DFT results

MACE-MPA-0 (a learned potential that was trained on PBE), at its own relaxed structure and not DFT's run on baddeleyite-type hafnium oxide finished: ΔHf = -3.5 eV per atom [observed: formation enthalpy = -1145 kJ/mol (298 K, Barin thermochemical tables)]